Simulation summary

Task: estimate the MACE-MPA-0 (machine-learned potential) result for Zn2MgO3 (space group C2/m, no. 12) (biaxially strained by +0.75% in the (001) plane).
Answer: V/N 10.1 Å³/atom

Q: What does MACE-MPA-0+D3(BJ) (machine-learned potential) give for AlLaO3 (space group Imma, no. 74) (under uniaxial strain of +2% in the [001] direction)?
A: The V/N is 11.1 Å³/atom.
As measured, unstrained AlLaO3 (Pm-3m) has a volume of 11.08 Å³/atom (diffraction).

Q: What does GGA-PBE give for Sn2Ni9Tm (space group P4/mbm, no. 127)?
A: The V/N is 13.5 Å³/atom.

Task: estimate the MACE-MPA-0 (machine-learned potential) result for ZnCdS2 (space group F-43m, no. 216).
Answer: V/N 23.1 Å³/atom

Task: estimate the spline MEAM (force field) result for alpha-Ta (biaxially strained by +4.5% in the (110) plane).
Answer: V/N 19.1 Å³/atom
Measurements on unstrained Ta (Im-3m) find a volume of 18.01 Å³/atom (diffraction).

Task: estimate the GGA-PBE result for Al2CoNi (space group R3m, no. 160).
Answer: V/N 13.0 Å³/atom

Task: estimate the GGA-PBEsol result for TiScLa2O6 (space group Fm-3m, no. 225).
Answer: V/N 12.5 Å³/atom

Q: What does SevenNet-0 (machine-learned potential) give for double perovskite Cs2AgInBr6 (space group Fm-3m)?
A: The V/N is 35.4 Å³/atom.

Task: estimate the GGA-PBEsol result for CoRhFe2 (space group Cmmm, no. 65) (biaxially strained by +1% in the (100) plane).
Answer: V/N 12.1 Å³/atom

Task: estimate the PET-OMat-S (machine-learned potential) result for NiPdGe2 (space group P21/m, no. 11).
Answer: V/N 15.2 Å³/atom

Task: estimate the r2SCAN+rVV10 result for C (space group R-3m, no. 166) (R-3m starting geometry (form 1)).
Answer: V/N 9.0 Å³/atom
Experimentally, C (Fd-3m) has a volume of 5.67 Å³/atom (323 K, diffraction).

Task: estimate the GGA-PBE result for Ni3CoSi4 (space group R3, no. 146) (biaxially strained by -3% in the (0001) plane).
Answer: V/N 10.9 Å³/atom

Q: What does GGA-PBEsol give for Nb5Ta3N8 (space group P3m1, no. 156) (biaxially strained by +3% in the (0001) plane)?
A: The V/N is 11.2 Å³/atom.

Task: estimate the PBE+D3(BJ) result for HfMoS4 (space group P-6m2).
Answer: V/N 19.2 Å³/atom

Q: What does r2SCAN meta-GGA give for Ge3C (space group P3m1, no. 156) (biaxially strained by +1.6% in the (0001) plane)?
A: The V/N is 17.7 Å³/atom.

Task: estimate the DFT-LDA result for Ti2CuLaO6 (space group P4/mmm, no. 123).
Answer: V/N 11.1 Å³/atom